Calculated properties

Crystal; Symmetry; System; Theory; Remark; Result; measured
thallium mercury telluride (Tl2Hg3Te4); C2/c; -; rVV10; -; computed band-gap energy 0.44 eV; optical gap 0.9 eV (at an unstated temperature)
europium diselenide; I4/mcm; -; optB86b-vdW; in its own antiferromagnetic order; magnetic moment per atom 0.00 Bohr magnetons per atom; saturation moment per atom 2.333 μB (tetragonal, single crystal, in a saturating field, 2 K, isothermal magnetisation)
antifluorite K2Se; Fm-3m; -; HSEsol; -; unit cell dimension a 7.606 Å; a = 7.68 Å (fluorite, X-ray diffraction)
thallium selenide iodide; P4/mnc; at the r2SCAN+rVV10 geometry; an optimally tuned hybrid with spin-orbit coupling; -; computed direct gap Eg^dir 1.91 eV; band gap 1.86 eV (tetragonal, direct)
L12 TiRh3; -; -; revPBE; -; ΔEf -0.62 eV per atom; -
cotunnite-type barium dihydride; -; -; vdW-DF3-opt2; -; "unit cell dimension a 6.720 Å; b-axis lattice constant 4.115 Å; length of lattice vector c 7.796 Å"; a = 6.792, b = 4.168, c = 7.858 Å (diffraction, on the paper's own axes)
orthorhombic LuFeO3; Pnma; -; optB86b-vdW; -; "unit cell dimension a 5.589 Å; b-axis lattice constant 7.531 Å; length of lattice vector c 5.172 Å"; a = 5.215, b = 5.554, c = 7.564 Å (orthorhombic perovskite, Pbnm setting, powder XRD, on the paper's own axes)
elemental rhodium; -; -; DFT (r2SCAN); -; "vL 6.34 km/s; transverse sound velocity 3.61 km/s; Debye temperature TD 497 K"; longitudinal speed of sound 6190 m/s, or 6.19 km/s, transverse speed of sound 3470 m/s, Debye temperature 480 K (low-temperature value)
cubic CsSnCl3; Pm-3m; -; SCAN; -; volume 34.2 Å³ per atom; volume 33.35 Å³/atom (diffraction)
Ni2ZrAl; Fm-3m; -; DFT (LDA); -; μ_spin(Ni) 0.00 μ_B; -
triniobium octabromide; R-3m; -; RPBE; "it relaxed far from the starting structure; in its own antiferromagnetic order"; magnetic moment per atom 0.00 Bohr magnetons per atom; -
Sr2ZnSn2OS6; P-421m; r2SCAN-optimized structure; hybrid DFT (HSE06); -; computed direct gap Eg^dir 3.15 eV; band gap 3.52 eV (tetragonal)
neodymium nickel boride (Nd3Ni13B2); P6/mmm; -; vdW-DF2; 4f moments left out; μ_spin(Ni) 0.26 μ_B; -
CdO; Fm-3m; -; PET-MAD, harmonic, on a structure that the potential relaxed and DFT didn't; -; TO phonon wavenumber at the Brillouin zone centre 273 cm^-1; zone-centre TO phonon 270 cm⁻¹ (cubic)
α-calcium tetraborate; -; -; LAK; -; "unit cell dimension a 7.812 Å; b-axis lattice constant 9.906 Å; length of lattice vector c 14.439 Å; lattice angle β 121.40 deg"; -
KBiSe2; R-3m; -; DFT (PBE); -; ΔEf -0.80 eV per atom; -
antimonselite (diantimony triselenide); -; -; DFT (r2SCAN); -; volume 29.3 Å³ per atom; volume 26.92 Å³/atom (diffraction)
γ-indium(II) selenide; -; -; DFT (PBEsol); -; "unit cell dimension a 4.009 Å; length of lattice vector c 25.294 Å"; a = 4 Å (rhombohedral, X-ray diffraction)
β-strontium carbodiimide; R-3m; -; BEEF-vdW; -; ΔEf -0.90 eV per atom; SrCN2 (phase not stated): formation enthalpy -72.5 kcal/mol (298 K)
magnesium monoxide; -; -; r2SCAN+rVV10; -; E_coh 5.36 eV per atom; cohesive energy 5.225 eV per atom
alpha-diantimony tritelluride; -; -; r2SCAN+rVV10, Reuss's bound, as under hydrostatic pressure; -; B0 28 GPa; bulk modulus 36.1 GPa (alpha, rhombohedral, powder, equation of state from earlier experiments)
C15 Laves phase CeIr2; -; -; vdW-DF3-opt2; -; magnetic moment per atom 0.00 Bohr magnetons per atom; -
platinum; -; -; MS2; -; "vL 4.16 km/s; transverse sound velocity 1.65 km/s; Debye temperature TD 226 K"; longitudinal speed of sound 3.96 km/s (298 K), transverse speed of sound 1.73 km/s (293 K), Debye temperature 225 K (fcc, 298 K)
tetragonal germanium(IV) oxide; -; -; r2SCAN+rVV10; -; "polycrystalline shear modulus G 150 GPa; Young's modulus of a randomly oriented polycrystal 376 GPa; polycrystalline Poisson's ratio ν 0.258; C11 336 GPa; C12 199 GPa; C13 183 GPa"; shear modulus 150 GPa (tetragonal, isotropic average), Young's modulus 378 GPa (tetragonal, isotropic average), Poisson's ratio 0.26 (tetragonal), C11 337.2 GPa (rutile structure, 298 K), C12 188.2 GPa (single crystal, ultrasonics), C13 187.4 GPa (rutile structure, 298 K)